Computed values

r²SCAN gives Sr<sub>3</sub>SiO<sub>3</sub> (space group I-42m) a theoretical band gap of 1.73 eV.
HSE06 gives Ra<sub>2</sub>BaTeO<sub>6</sub> (space group Fm-3m) an average volume per atom of 17.5 A^3/atom.
an optimally tuned hybrid (PBE-based) gives HfN2 (space group P63/mmc) a SR exact-exchange weight from optimal tuning of 20.4 % and a Wannier spread Ω of the orbital used for tuning of 1.67 Å².
GGA-PBE gives Bi<sub>2</sub>Hg<sub>3</sub>S<sub>2</sub>Cl<sub>8</sub> (space group C2/m) an average volume per atom of 28.6 A^3/atom. Experimentally, it has a volume of 26.40 Å³/atom (293 K, diffraction).
r²SCAN gives OsBe<sub>3</sub> (space group Pmmn) a formation energy from the elements of -0.33 eV per atom.
an independent-particle absorption spectrum (r²SCAN+rVV10, shifted to HSE06's gap) predicts that Bi<sub>2</sub>O<sub>2</sub>(SeO<sub>3</sub>) (space group Cc) (gap: HSE06, wavelength: 589, thickness: 500) has an Abbe coefficient of 21.3.
r²SCAN gives Be<sub>2</sub>MoN<sub>3</sub> (space group P6<sub>3</sub>/mmc) (remark: the magnetic order is undecided) a net magnetic moment μ of 0.10 μB/atom.
r²SCAN gives Ba<sub>3</sub>Ga<sub>2</sub>Al<sub>2</sub>O<sub>9</sub> (space group C2) a theoretical band gap of 3.64 eV.
r²SCAN predicts that Mn<sub>10</sub>Ir<sub>16</sub>P<sub>3</sub> (space group P4/mmm) (remark: the magnetic order is undecided) has a net magnetic moment μ of 0.00 μB/atom.
r²SCAN gives Ce<sub>2</sub>IrPt<sub>4</sub>Si<sub>3</sub> (space group Ibam) a formation energy from the elements of -1.15 eV per atom.
r²SCAN+U predicts that Ba<sub>6</sub>Fe<sub>2</sub>O<sub>9</sub> (space group Cmmm) has an average volume per atom of 17.6 A^3/atom.
GGA-PBE predicts that cryolite-type Na<sub>3</sub>ScCl<sub>6</sub> has an average volume per atom of 24.6 A^3/atom.